Computed values

Calculations on rutile TiO2 (P42/mnm) with r2SCAN meta-GGA yield a shear modulus of 121 GPa and a Young's modulus of 309 GPa. In the lab, it shows a shear modulus of 115 GPa (rutile) and a Young's modulus of 283 GPa (rutile, ceramic).
With HSE06 hybrid DFT, we obtain for lithium ditungstate (Li$_2$W$_2$O$_7$) (P$\bar{1}$, No. 2) a computed least direct gap of 5.17 eV. In experiments on it, the optical gap is 4.03 eV (powder, absorption onset in UV-Vis diffuse reflectance).
With HSE06 fit to orders, we obtain for chromic fluoride (CrF$_3$) (R$\bar{3}$c, No. 167) (transition: Néel) a mean-field Néel temperature by the fit to orders in HSE06 of 35 K, a Curie-Weiss temperature by the fit to orders in HSE06 of -32 K, a magnon bandwidth by the fit to orders in HSE06 of 6 meV and a magnon speed by the fit to orders in HSE06 of 2.1 km/s. Experiment gives it a Curie-Weiss temperature of -124 K.
With r2SCAN meta-GGA, we obtain for AcTaO$_4$ (Cmc2$_1$, No. 36) a density of 9.18 g/cm³, an energy above competing phases of -86 meV/atom and a cohesive energy of 7.34 eV/atom.